First-principles data

* C₅GeSi₄Sn₂ (space group P3m1), Bi substitutional on Si (site 4 of 4), 25% Bi: optB88-vdW density of states within about 0.4 eV of the Fermi level 0.059 states/eV per atom
* lithium zinc nitride, thin film exposing the (110) face, about 10 Å thick, with In for the outermost Li: DFT-PBEsol ionization potential 4.10 eV
* LaSbTe (space group P4/nmm), (100) slab, 10.9 Å film: DFT-PBEsol work function 4.34 eV
* AlSb (space group F-43m), (110) surface, 8.8 Å film: PW91 ionization potential 4.76 eV [measured: ionisation energy = 5.15 eV (single crystal, (110) face, photoelectric threshold)]
* tungsten: DFT (LDA) density of states within about 0.4 eV of the Fermi level 0.504 states/eV per atom, Drude plasma energy (mean over directions) 7.662 eV, resistivity times mean free path, ρλ (mean over directions) 8.029 10⁻¹⁶ Ω m² [measured: plasma energy = 7 eV (infrared surface-wave interferometry); W (Im-3m): product of resistivity and mean free path = 10.1 10⁻¹⁶ Ω m² (film, by Fuchs' model, Fuchs-Sondheimer fit of resistivity against thickness)]
* 3R-tungsten disulphide, 2D form, 1 layer: HSE03 computed smallest direct gap 2.276 eV [measured: bulk WS2 (3R, R3m): smallest direct gap = 2.06 eV (77 K, A exciton transition energy, exciton binding not added)]
* Cd3Ag3Sn2 (space group Pmm2): DFT-PBE lattice constant a 4.788 Å, lattice constant b 6.075 Å, lattice constant c 6.088 Å, density 8.423 g/cm³, mean distance to the nearest neighbour 2.977 Å, mean distance from Cd to its 12 nearest neighbours 3.166 Å
* FeB-type titanium monosilicide (space group Pnma), (010) slab, 5.5 Å film: DFT-PBEsol (remark: doubtful: it includes the strain energy of another functional's geometry) surface energy 2.14 J/m²
* zinc-blende cuprous chloride: DFT (r2SCAN) volume 19.2 Å³ per atom [measured: volume = 19.90 Å³/atom (diffraction)]
* selenium (space group P3₁21), Sb on a lattice site, 1 in 27: PBE+D3(BJ) substitution energy 0.01 eV
* LaO₈Ta₂Y (space group P2): MACE-MPA-0 (machine-learned potential) volume 13.4 Å³ per atom
* ε-GaTe (space group P-6m2), sheet, 1 layer: PBE+rVV10L ionization potential 5.35 eV [measured: GaTe (C2/m): ionisation energy = 4.95 eV]
* Si2CGe (space group Pmn21), (100) surface, 8.4 Å film: DFT-PBEsol electron affinity 4.56 eV
* HfTaTe₄, Sc substitutional on Hf in a sheet, 16.7% Sc: DFT-PBE height between the outermost atoms 3.639 Å, mean distance from the doped site to its 6 nearest neighbours 2.885 Å, change in area per atom 0.473 %
* B₄ScTi (space group Immm): revPBE (remark: doubtful: it includes the strain energy of another functional's geometry) energy of mixing from TiB2 and ScB2 in the P6/mmm structure 14.46 meV/atom
* In₂SeTe, thin film exposing the (110) face, about 9 Å thick ({100} on the underlying cubic axes), with La for the outermost In: DFT-PBE density of states within about 0.2 eV of the Fermi level 0.333 states/eV per atom